According to PET-MAD-S 1.6 (machine-learned potential), w-indium nitride has a B_0 of 139 GPa. As measured, it has a bulk modulus of 125 GPa (wurtzite, X-ray diffraction).

At the PW91 level, Li9Sn4 [P63/mmc] (+1.6% biaxial strain in the (0001) plane) shows an electronic DOS in a window of about ±0.4 eV centered on the Fermi energy of 0.234 states/eV per atom.

At the PET-OMAD-S+D3(BJ) (machine-learned potential) level, NaMgP [P63mc] shows a formation energy per atom of -0.42 eV atom⁻¹.

According to PET-OMat-S (machine-learned potential), CdPbTe₂ [R3̄m, #166] (+1% (0001) biaxial strain) has an E(ε) − E(0) of 1.184 meV/atom and a mean in-plane stress σ_∥ (positive = tensile) of 0.560 GPa.

According to GGA-PBEsol, GeSi₁₁ [C2, #5] (shear strain of +1.5% between the [100] and [010] directions) has a m_h* (harmonic average over directions) of 0.207 m0.

At the vdW-DF-C09 level, Pt₃NiSi₄ [Pm, #6] ((100) biaxial strain, ε_∥ = +3%, ε_⊥ = 0) shows a theoretical bandgap of 0.00 eV.

According to GGA-PBEsol, Sr2MgWSe6 [I4/m] has a formation energy per atom of -1.00 eV atom⁻¹.

At the WC level, SnTiSe [P3m1, #156] (remark: doubtful: it includes the strain energy of another functional's geometry) shows a formation energy per atom of -0.60 eV atom⁻¹.

According to GW (G0W0@PBE), tetragonal zirconia (-2.4% (001) biaxial strain) has a theoretical bandgap of 5.73 eV. When unstrained ZrO2 (tetragonal, P42/nmc) is measured, the band gap is 5.8 eV.

At the GGA-PBE level, GeZr₃O₈ [Amm2, #38] shows a formation energy per atom of -2.84 eV atom⁻¹.

According to GGA-PBE, half-Heusler SnPtMn [F4̄3m, #216] (under 3 GPa pressure) has an atomic volume of 19.4 Å^3/atom. As measured, SnPtMn (F-43m) at ambient pressure has a volume of 20.47 Å³/atom (diffraction).

According to GGA-PBEsol, beta-copper(II) selenide (-1.6% (001) biaxial strain) has an atomic volume of 18.5 Å^3/atom. In experiments on unstrained CuSe (P63/mmc), the volume is 19.31 Å³/atom (diffraction).